Computed values

MACE-MPA-0 (machine-learned potential) predicts that HfZrSr2O6 in No. 38 has a min. optical phonon freq. at Γ (imag. as negative) of 18.59 cm-1. r2SCAN meta-GGA gives Ge5Si9 in No. 5 (+0.8% (001) biaxial strain) a mean atomic volume of 21.3 Å³ per atom. DFT (PBEsol) gives GeSi2O6 in No. 5 (remark: doubtful) an average of the 4 shortest interatomic distances from the Ge site of 1.759 angstrom. r²SCAN+D4 predicts that cristobalite-type boron phosphate (uniaxially strained by +1% along [100]) has a calculated energy gap of 8.30 eV. DFT (PBEsol) gives GaAlMg3O6 in No. 160 a heat of formation of -2.56 eV per atom. DFT (PBE) gives Ni8GeSi7 in No. 6 (uniaxially strained by +3.6% along [001]) a unit-cell parameter a of 5.334 angstrom, a unit-cell parameter b of 3.203 angstrom, a lattice constant c of 11.71 angstrom, a density ρ of 6.132 g/cm3, an average nearest-neighbor distance of 2.308 angstrom and a distance from germanium to the closest atom in its first coordination shell of 2.362 angstrom. r2SCAN meta-GGA gives WN in P63/mmc an elastic stiffness coefficient c13 of 313.8 GPa, an elastic stiffness coefficient c33 of 499.2 GPa, an elastic stiffness coefficient c44 of 86.55 GPa, a Poisson's ratio (Hill) of 0.360, a longitudinal wave velocity of the polycrystalline aggregate of 5.822 km/s and a shear sound speed (polycrystalline) of 2.724 km/s. DFT (PBE) predicts that RuTaSe4 in No. 14 has a calculated energy gap of 0.00 eV. r²SCAN+D3(BJ) gives realgar (AsS) in P21/c (+5.4% shear strain between [010] and [001]) a hole effective mass m_h* harmonically averaged over directions of 1.212 mₑ, an E_strain of 2.949 meV per atom and a τ of 0.698 GPa. PBEsol+SOC gives TiHfSi2 in No. 65 a calculated energy gap of 0.00 eV. rev-vdW-DF2 gives an isolated sheet of Nb2PdTe6 an electronic DOS in a window of about ±0.2 eV centered on the Fermi energy of 0.285 states/eV per atom. revPBE gives Ni2In-type SnMn2 a spin polarization around the Fermi energy of -12.93 % and a maximum atom-resolved spin moment of 2.957 μB. DFT (PBEsol) gives Zn4CdMgO6 in No. 8 a heat of formation of -1.58 eV per atom. DFT (PBEsol) predicts that RbOs2Se6 in Fd-3m has an electronic DOS in a window of about ±0.4 eV centered on the Fermi energy of 0.936 states/eV per atom. DFT (PBEsol) predicts that NbZr2N3 in No. 65 (remark: doubtful: it includes the strain energy of another functional's geometry) has an energy relative to the I4/mmm ordering of 5.107 meV per atom. DFT (PBE) predicts that Ta2YLuO8 in No. 3 has a m_e* of 1.89 mₑ. PET-OMAD-S (machine-learned potential) predicts that Ti3ScN4 in No. 221 (+2% (001) biaxial strain) has an E_strain of 12.88 meV per atom and an average in-plane stress (tensile positive) of 10.08 GPa. BLYP gives Ni2Ge (dinickel germanide) in No. 194 (at a pressure of 4.5 GPa) a calculated energy gap of 0.00 eV. DFT (PBEsol) gives Sn3S2Se in No. 139 a heat of formation of -0.45 eV per atom. MACE-MPA-0 (machine-learned potential) predicts that Ta5NbC6 in Cmmm has a Hill-averaged shear modulus G_H of 210.6 GPa and an isotropic Young's modulus in the Voigt–Reuss–Hill (VRH) scheme of 532.7 GPa. DFT (PBE) gives an isolated sheet of SnI2 (tin(II) iodide) a calculated direct gap E_g,dir of 2.432 eV. DFT (PBE) predicts that monoclinic tungsten trioxide in No. 14 has a mean atomic volume of 14.3 Å³ per atom. In experiments on it, the volume is 13.24 Å³/atom (diffraction). MACE-MPA-0+D3(BJ) (machine-learned potential) predicts that Rb2GeS3 in No. 12 (+0.5% (100) biaxial strain) has an E_strain of 0.173 meV per atom and an average in-plane stress (tensile positive) of 0.180 GPa. AM05 predicts that Ga2AlAs3 in Cm has a m_e* of 0.05 mₑ.